Within DFT (LDA), orthorhombic PbMn4Ca2Ge3 [Amm2] is found to have a magnetization M of 0.79 μB/atom. wurtzite GaAs [P63mc] (+3% biaxial strain in the (11-20) plane) was studied in rMGGAC (remark: doubtful: the run may have ended in a false, metastable or unconverged electronic or spin state), where its calculated E_g^dir equals 1.798 eV. When unstrained GaAs (F-43m) is measured, the band gap is 1.4 eV (300 K). In3Al2P2Sb3 [R3m] (+1.5% uniaxial strain along [1-100]) was studied in DFT-HSE06, where its volume per atom equals 29.0 Å3/atom. Within DFT-r2SCAN, trigonal In2Ni9Sb [P-3m1] is found to have a magnetization M of 0.12 μB/atom. WTiS3Te [P3m1] was studied in r²SCAN+D3(BJ) (remark: without LO-TO splitting), where its ω_max(Γ) equals 400 1/cm. Within DFT-HSE06, trigonal Hf2CN4 [P-3m1] is found to have a calculated energy gap of 3.54 eV. SiSe2 [I-42d] was studied in DFT-HSE06, where its calculated energy gap equals 3.42 eV. In the lab, SiSe2 (phase not stated) shows a band gap of 2.4 eV. hexagonal Ru3CaB2 [P6/mmm] (in the unit cell of CaCo3B2) was studied in DFT-r2SCAN, where its DOS within ~0.2 eV of E_F equals 0.700 states/eV per atom, its direction-averaged ω_p equals 6.157 eV, its free-carrier plasma energy in the ab plane equals 4.917 eV, its ω_p ∥ c equals 8.084 eV, its ρ × λ (directional average) equals 6.561 10⁻¹⁶ Ω m² and its basal-plane ρλ equals 9.377 10⁻¹⁶ Ω m². triclinic HfSnSiGeO7 [P1] (under uniaxial strain of -2.4% in the [001] direction) was studied in DFT-r2SCAN, where its lowest Γ-point phonon frequency excluding acoustic modes (imaginary reported as negative) equals 68.75 1/cm, its ⟨ε_∞⟩ equals 3.980 and its isotropically averaged refractive index n(λ → ∞) equals 1.995. CaAuSb [Amm2] was studied in DFT-r2SCAN, where its volume per atom equals 26.2 Å3/atom. Measurements on CaAuSb (P63/mmc) find a volume of 23.85 Å³/atom (diffraction). Within PET-MAD-S 1.6 (machine-learned potential), orthorhombic PdAu3 [Pmm2] is found to have an E_form of -0.04 eV per atom. Experimentally, PdAu3 (alloy, Fm-3m) has a formation enthalpy of -32 kJ/mol (298 K, direct reaction calorimetry). tetragonal MoTa2Ti [P4/mmm] was studied in DFT-PBEsol, where its volume per atom equals 16.7 Å3/atom. trigonal ScLu2Li3Te6 [P-31m] was studied in DFT-r2SCAN, where its static dielectric constant ε_0 equals 19.2. tetragonal Al5In2P7 [I-4m2] was studied in DFT-HSE06, where its calculated E_g^dir equals 2.128 eV. Within rMS-RPBEl, orthorhombic BiIn6Ba2Sb [Amm2] (remark: doubtful: it includes the strain energy of another functional's geometry) is found to have an E_form of -0.37 eV per atom. Within DFT-r2SCAN, monoclinic ordered Ge0.25Si0.75O2 [C2/m] is found to have a volume per atom of 8.2 Å3/atom.